{"compound": "Ag2 In1 Sb1", "space_group": "Pmma", "method": "DFT (PBE)", "E_form [eV/atom]": 0.03}
{"compound": "B2 C6 K1", "space_group": "Amm2", "method": "DFT (PBE)", "E_form [eV/atom]": -0.08}
{"compound": "Al10 Ba10 In1 Sb1", "space_group": "Pmm2", "method": "DFT (r2SCAN)", "E_form [eV/atom]": -0.45}
{"compound": "O2 Ru1", "space_group": "P4₂/mnm", "measured": "formation enthalpy = -72.8 kcal/mol (298 K)", "method": "DFT (PBE)", "remark": "doubtful: it includes the strain energy of another functional's geometry", "E_form [eV/atom]": -1.00}
{"compound": "Ge1 Ni2 Si1", "space_group": "Pmc2₁", "method": "DFT-LDA", "remark": "doubtful: it includes the strain energy of another functional's geometry", "E_form [eV/atom]": -0.48}
{"compound": "C2 Hf1 Ta1", "space_group": "P6̄m2", "method": "LAK", "E_form [eV/atom]": -0.70}
{"compound": "Ga1 In3 S1 Se3", "space_group": "P3m1", "method": "PBE+D3(BJ)", "E_form [eV/atom]": -0.51}
{"compound": "C2 N4 Nb5 Ta1", "space_group": "C2/m", "method": "DFT (r2SCAN)", "E_form [eV/atom]": -1.05}
{"compound": "C3 Ta2 W1", "space_group": "P3̄m1", "method": "DFT-LDA", "remark": "doubtful: it includes the strain energy of another functional's geometry", "E_form [eV/atom]": -0.39}
{"compound": "TiGe2S2O4", "space_group": "P1", "method": "DFT (r2SCAN)", "E_form [eV/atom]": -1.67}
{"compound": "Mg4 O5 Zn1", "space_group": "I4/mmm", "method": "DFT (PBEsol)", "remark": "doubtful: it includes the strain energy of another functional's geometry", "E_form [eV/atom]": -2.54}
{"compound": "Pt3 Si2 Zn3", "space_group": "Pmmm", "method": "MACE-MPA-0 (machine-learned potential)", "E_form [eV/atom]": -0.31}
{"compound": "C1 Hf5 N4", "space_group": "R3̄m", "method": "DFT (r2SCAN)", "remark": "doubtful: it includes the strain energy of another functional's geometry", "E_form [eV/atom]": -1.85}
{"compound": "Nb3Ge", "space_group": "Pm-3m", "method": "DFT (PBE)", "E_form [eV/atom]": -0.20}
{"compound": "O5 Ta1 V1", "space_group": "P2₁/m", "method": "DFT (r2SCAN)", "remark": "doubtful: it includes the strain energy of another functional's geometry", "E_form [eV/atom]": -2.77}
{"compound": "Ca3Fe2MnO8", "space_group": "P21", "method": "PBE+U", "E_form [eV/atom]": -2.49}
{"compound": "Hg1 Pb2 S3", "space_group": "Immm", "method": "PET-OMat-S (machine-learned potential)", "E_form [eV/atom]": -0.33}
{"compound": "Ca2 O6 Sn1 Ti1", "space_group": "Pmm2", "method": "DFT (PBE)", "E_form [eV/atom]": -2.58}
{"compound": "As1 Co1 W1", "space_group": "P4/nmm", "method": "DFT (PBE)", "remark": "doubtful: it includes the strain energy of another functional's geometry", "E_form [eV/atom]": 0.18}
{"compound": "In4Te2SeS", "space_group": "P3m1", "method": "PBE+D3", "E_form [eV/atom]": -0.50}
{"compound": "Mg1 O2 Zn1", "space_group": "Pmmn", "method": "DFT (PBEsol)", "remark": "doubtful: it includes the strain energy of another functional's geometry", "E_form [eV/atom]": -2.06}
{"compound": "C1 N3 Nb2 Ta2", "space_group": "I4/mmm", "method": "optB88-vdW", "remark": "doubtful: it includes the strain energy of another functional's geometry", "E_form [eV/atom]": -1.07}
{"compound": "C4 Pb1 Si3", "space_group": "P3m1", "method": "revTPSS", "E_form [eV/atom]": 0.29}
{"compound": "La1 Zn2", "space_group": "P6/mmm", "measured": "La1 Zn2 (Imma): formation enthalpy = -101.1 kJ/mol (powder, 298 K, solution calorimetry in liquid tin)", "method": "DFT (PBEsol)", "E_form [eV/atom]": -0.32}
{"compound": "HfZrI8", "space_group": "P2", "method": "PBE+D3(BJ)", "E_form [eV/atom]": -1.26}
{"compound": "Ga1 Lu1 O3", "space_group": "C2/m", "method": "DFT (PBEsol)", "E_form [eV/atom]": -2.79}
{"compound": "Al2 La1 O6 Y1", "space_group": "I4̄2m", "method": "DFT-LDA", "remark": "doubtful: it includes the strain energy of another functional's geometry", "E_form [eV/atom]": -3.71}
{"compound": "Zr3Ti3In2C2", "space_group": "P-4m2", "method": "DFT (PBEsol)", "remark": "doubtful: it includes the strain energy of another functional's geometry", "E_form [eV/atom]": -0.57}
{"compound": "Hg3 Mg3 S5 Se1", "space_group": "P3m1", "method": "DFT (r2SCAN)", "E_form [eV/atom]": -0.92}
{"compound": "AgAuCu2In8", "space_group": "P422", "method": "DFT (r2SCAN)", "remark": "doubtful: it includes the strain energy of another functional's geometry", "E_form [eV/atom]": -0.07}
{"compound": "Ag1 Cu2 In1", "space_group": "P3m1", "method": "PBE+D3(BJ)", "remark": "doubtful: it includes the strain energy of another functional's geometry", "E_form [eV/atom]": 0.08}
{"compound": "Eu2 Hg2 Mg1", "space_group": "P4/mbm", "method": "PBE+U", "E_form [eV/atom]": -0.40}